Calculated properties

potassium lithium iodide (K3LiI4) in #221 was studied in PET-OMAD-S (machine-learned potential), where its incompressibility equals 14 GPa.

Within PBE+SOC, intermetallic AuCuIn in #216 is found to have a calculated E_g of 0.0 eV.

Within PBEsol, CuTlSe2 in I-42d is found to have an E_f of -0.2 eV per atom. In experiments on it, the formation enthalpy is -98 kJ/mol (at 298 K, by electromotive force measurements).

ZnO in F-43m (at 6 GPa) was studied in PBEsol (remark: doubtful), where its α_V/3 (300 K) equals 1.007 ppm/°C. As measured, ZnO (P63mc) at ambient pressure has a linear thermal expansion coefficient of 3 10⁻⁶/K (ceramic, 298 K, 0.5% porosity).

Within PBEsol, In2AlP3 in Imm2 is found to have a calculated E_g of 1.3 eV.

Within PBE+D3(BJ), cubic BAs in #216 (pressure: 12 GPa) is found to have a calculated E_g of 1.1 eV. In the lab, BAs (zincblende, F-43m) at ambient pressure shows a band gap of 1.82 eV.

Within r2SCAN, intermetallic Mo2RuCu in #99 (at the lattice parameters of Ti2RuCu) is found to have a basal-plane resistivity scaling figure of merit (ρ_0λ) of 9.287 10⁻¹⁶ Ω m² and a ρ_0λ along c of 10.77 10⁻¹⁶ Ω m².

Within PBEsol on HSE06 bands with spin–orbit coupling, scandium indium nitride (ScInN2) in #160 is found to have a μ_n (directional avg., T = 300 K) of 761.1 cm2/V·s, a μ_e in the basal plane at room temperature of 827.7 cm2/V·s, an electron mobility parallel to c at room temperature of 627.9 cm2/V·s, a mean μ_e in the strained plane at room temperature of 827.7 cm2/V·s, a cross-plane electron mobility (normal to the strained plane, 300 K) of 627.9 cm2/V·s and an isotropically averaged hole mobility (T = 300 K) of 25.25 cm2/V·s.

magnesium mercury sulfide (MgHgS2) in #115 ((001)-plane biaxial strain: +2%) was studied in PBE+D3, where its effective mass of electrons equals 0.16 mₑ.

Within PBEsol, half-Heusler ScNiSb (pressure: 7.5 GPa) (remark: doubtful: the gap is so narrow that the bands may be inverted) is found to have an effective mass of electrons of 0.77 mₑ.

Within r2SCAN, Heusler LiNi2Ge is found to have an incompressibility of 151 GPa.

Within PBE, intermetallic TaWCo6 in #187 is found to have a density of electronic states g(E) within roughly 0.2 eV on either side of the Fermi level of 1.019 states/eV per atom.

Within mBJ, BaMg2Sb2 in P-3m1 is found to have a harmonic mean of the directional hole effective masses of 0.296 mₑ.

indium aluminum nitride (InAlN2) in #160 ((0001)-plane biaxial strain: +3%) was studied in PET-OMAD-S+D3(BJ) (machine-learned potential), where its energy difference ΔE with respect to the unstrained lattice equals 21.79 meV/atom and its mean biaxial stress (tension positive) equals 8.760 GPa.

Within LDA, ScGa2AlN4 in Cmmm is found to have a θ_D from elastic constants of 814.4 K.

Within PBEsol, MgCN2 in #166 (remark: doubtful: the k-mesh, or the interpolation on it, may be too coarse) is found to have an α_V/3 (300 K) of 10.72 ppm/°C, a linear thermal expansion coefficient perpendicular to the c axis at room temperature of 14.63 ppm/°C, a c-axis coefficient of thermal expansion (CTE) at room temperature of 2.908 ppm/°C and a Grüneisen γ(300 K) of 1.217.

beryllium zinc sulfide (BeZnS2) in #156 was studied in PBEsol (remark: without LO-TO splitting), where its highest Γ-point phonon frequency equals 567 cm⁻¹.

WTaAl2 in P4/mmm was studied in PBEsol+SOC, where its density of electronic states g(E) within roughly 0.2 eV on either side of the Fermi level equals 0.627 states/eV per atom and its mean carrier speed at the Fermi energy equals 4.413 10⁵ m/s.

Within GW (G₀W₀@PBE), calcium magnesium arsenide (CaMg2As2) in #164 (pressure: 2 GPa) is found to have a calculated E_g of 2.0 eV.

w-AlN ((0001)-plane biaxial strain: +2%) was studied in PBE, where its V/N equals 11 Å3/atom. Experimentally, unstrained AlN (P63mc) has a volume of 10.43 Å³/atom (diffraction).

cadmium zinc sulfide (CdZnS2) in #156 was studied in r2SCAN, where its E_f equals -0.9 eV per atom.

rhombohedral Al4C3 (pressure: 12 GPa) was studied in PBEsol, where its incompressibility equals 210 GPa. As measured, Al4C3 (R-3m) at ambient pressure has a bulk modulus of 233 GPa.

lithium barium antimonide (LiBaSb) in #194 was studied in LDA, where its E_f equals -1.0 eV per atom.

intermetallic AuIn2 in #225 ((001)-plane biaxial strain: -0.8%) was studied in PET-OMat-S (machine-learned potential), where its energy difference ΔE with respect to the unstrained lattice equals 0.727 meV/atom and its mean biaxial stress (tension positive) equals -0.625 GPa.

cadmium lead selenide (CdPbSe2) in #115 was studied in MS2, where its calculated E_g equals 1.0 eV.

HgZn2SeTe2 in #119 was studied in Stillinger-Weber (force field), where its lowest zone-centre optic mode frequency (negative when imaginary) equals 58.96 cm⁻¹.

Within r2SCAN, zinc-blende ZnS in F-43m (+1% uniaxial strain along [110]) is found to have an effective mass of electrons of 0.20 mₑ. In experiments on unstrained ZnS (F-43m), the electron mass is 0.2 m_e (infrared cyclotron resonance in pulsed fields).

intermetallic HfRh3 in #221 ((001)-plane biaxial strain: -2.4%) was studied in PBE, where its density of electronic states g(E) within roughly 0.2 eV on either side of the Fermi level equals 0.858 states/eV per atom and its mean carrier speed at the Fermi energy equals 4.449 10⁵ m/s.

Within PBEsol+D3, LaOCl in #129 (pressure: 1.5 GPa) is found to have a V/N of 18 Å3/atom. When LaOCl (P4/nmm) at ambient pressure is measured, the volume is 19.47 Å³/atom (293 K, diffraction).

magnesium lead selenide (Mg3PbSe4) in #221 was studied in PET-OMat-S (machine-learned potential), where its Hill shear modulus equals 34.48 GPa, its E_Hill equals 86.17 GPa, its max. Γ phonon freq. (computed cell) equals 160.3 cm⁻¹, its mixing energy relative to PbSe and MgSe in the Fm-3m structure equals 112.0 meV/atom, its ν (Hill average) equals 0.249 and its polycrystalline P-wave velocity equals 4.454 km/s.

diamond-cubic Ge was studied in MACE-MPA-0 (machine-learned potential), where its V/N equals 23 Å3/atom. Experimentally, it has a volume of 22.63 Å³/atom (diffraction).

3C-SiC in F-43m (-2.4% uniaxial strain along [110], other dimensions held) was studied in PBEsol, where its average nearest-neighbor distance ⟨d_NN⟩ equals 1.863 Å, its shortest C–X distance (X in the first shell) equals 1.863 Å and its d_max from C to its first coordination shell equals 1.879 Å.